Simulation summary

Formula	Space group	Case	experiment	Functional	Remark	Result
CoGa5U	P4/mmm	neutral Co self-interstitial (Co_i), 28-site supercell	-	r2SCAN	-	density of states within about 0.4 eV of the Fermi level 0.542 states/eV per atom; spin polarisation near the Fermi level 10.83 %; largest spin moment on one atom 2.060 μB
(1 0 0)-oriented Ag2GeSSe2 surface	Cmc21	t_film = 12.1 Å	-	vdW-DF3-opt2	-	calculated smallest direct gap 0.724 eV
CoO6Sr2V	Fm-3m	-	-	r2SCAN	-	energy of formation -2.62 eV/atom
GeS	P63mc	nanosheet, 1 ML	GeS (orthorhombic (GeS-type, Pnma)): ionisation energy = 5.7 eV (photoemission)	HSE06	doubtful	ionization energy 7.16 eV
β-O2Se	-	H incorporated on the O sublattice (HO) (site 3 of 3), 1 in every 16 substituted	-	r²SCAN+D3(BJ)	-	substitution energy 2.37 eV
F3OV	P21/c	nanosheet, 1 ML	-	LDA	-	calculated band gap 3.35 eV
SiTe3Y	P-31m	nanosheet, 1 ML	-	v2-sregTM	-	mean electron mass 0.40 m_e
B2CoLaRu	I-4m2	neutral missing La atom (VLa), 25-atom host supercell, chemical potentials taken from the elemental phases	-	HSE06	doubtful: it includes the strain energy of another functional's geometry	defect formation energy 4.31 eV
Ag2HgSnS3Te	Cm	(010) surface, 12.3 Å film	-	HSE06	-	mean distance to the nearest neighbour 2.480 Å; distance between the film's outermost nuclei 12.31 Å; shortest distance between two atoms 2.341 Å
(1 0 0)-oriented ordered Cd0.4Hg0.6Te surface	Imm2	t_film = 6.9 Å	-	BEEF-vdW	doubtful: it includes the strain energy of another functional's geometry	surface energy 0.20 J/m2
KAgF3	Pnma	(100) surface, 12.3 Å film	-	HSE06	-	density of states within about 0.2 eV of the Fermi level 0.182 states/eV per atom
AgCl6Li2Mn	P1	Se incorporated on the Cl sublattice (SeCl) (site 5 of 6), 16.7% Se substitution	-	PBEsol	-	net spin moment of the cell 3 μB; largest spin moment on one atom 2.899 μB
CoRhSb4	Pc	-	-	PBEsol+DMFT	-	calculated band gap 0.00 eV
SrMgAlSn2	I-4m2	-	-	rev-vdW-DF2	-	density of states within about 0.4 eV of the Fermi level 0.373 states/eV per atom
ζ-V2O5	C2/m	neutral H interstitial, 42-atom cell	-	MGGAC	-	net spin moment of the cell 0.962 μB; largest spin moment on one atom 0.845 μB
(1 0 1)-oriented O2Tb2Te surface	I4/mmm	t_film = 3.7 Å	-	HSE03	-	largest spin moment on one atom 5.845 μB
Al4AsGa4Sb7	P1	neutral missing Al atom (VAl) (site 3 of 4), 32-site supercell	-	HSE06	-	calculated widest gap near the Fermi level 0.569 eV; calculated gap between filled and empty levels 0.000 eV
AsCuO4Tl2	P21	P incorporated on the As sublattice (PAs), 1 in every 4 substituted	-	vdW-DF2	doubtful: it includes the strain energy of another functional's geometry	substitution energy -3.90 eV
Cd3Hg3SeTe5	P1	neutral Hg vacancy (next to 4 Te), 24-atom cell	-	LDA	-	calculated gap between filled and empty levels 0.000 eV
(1 0 1)-oriented BiCu2Sc2 surface	P4/mbm	t_film = 8.4 Å	-	LDA	-	density of states within about 0.2 eV of the Fermi level 0.697 states/eV per atom
(1 0 1)-oriented Al5CoRh4 surface	P4/mmm	t_film = 11.6 Å	-	HSE06	-	net moment 0.10 μB/atom
Sr5Se4Te	I4/m	As substituting for Se, 1 in 16	-	PET-OMat-S (machine-learned potential)	-	substitution energy 2.37 eV
Ba2O3Zn	C2/c	Ge incorporated on the Zn sublattice (GeZn), 1 in every 4 substituted	-	r²SCAN+rVV10	doubtful: it includes the strain energy of another functional's geometry	substitution energy 1.05 eV
As3Sc10Se3	P-62m	-	-	r²SCAN+SOC	-	density of states within about 0.4 eV of the Fermi level 0.670 states/eV per atom